gamma-P₃N₅ / DFT (PBE) / volume per atom 9.7 Å³ per atom; vs experiment: volume = 9.25 Å³/atom (diffraction)
tetragonal ZrWN₂ (P4/mmm, no. 123) / AM05 / volume per atom 10.7 Å³ per atom